Compound  Space group  System  Theory  Atomic volume [Å^3/atom]  measured
Mg3Zr4Si2  Amm2  -  r2SCAN  21  -
HgTa₄C₂PS₂  #187  -  r2SCAN  17  -
Rh₆SrSbAs₃  #187  -  LDA  16  -
U₈HgSr₇Ba₁₆O₄₈  #139  -  r2SCAN  18  -
Sn₂W₅Ta₆  #139  -  r2SCAN  18  -
V₈Bi₇TlO₃₂  #1  no spin  r2SCAN  13  -
Sc3O4F  C2/m  -  r2SCAN  13  -
OsBa₂O₆  #87  no spin  r2SCAN  16  -
ZrK₂Ge₂O₇  #15  -  r²SCAN+rVV10  14  volume 14.42 Å³/atom (diffraction)
Sc₂KOTe₂  #123  -  r2SCAN  26  -
Zn₃Pd₄Si  #229  -  r2SCAN  14  -
monoclinic Ga₂Se₃  -  -  r²SCAN+rVV10  25  volume 24.56 Å³/atom (diffraction)
Ba26TmO26N  Fm-3m  -  r²SCAN0  21  -
Ti₂HfO₆  #12  -  r²SCAN+rVV10  11  -
BeSiP₂  #33  -  r2SCAN  17  -
SbTe₅  #20  -  r²SCAN+D4  36  -
PbPt₂₄Ni₇  #221  -  r2SCAN  15  -
Mo3OsPt2  P21/m  -  r2SCAN  15  -
Ta2GeC  P63/mmc  -  r2SCAN  14  -
NiZnP₂S₆  #9  -  r²SCAN+rVV10  19  -
MgRb₂H₄  #62  -  r2SCAN  20  -
Ti₄MgC₃N₂  #166  -  r2SCAN  10  -
defect pyrochlore NbTlO₃  -  -  r2SCAN  15  -
Cu₃Se₈  #148  -  r2SCAN  21  -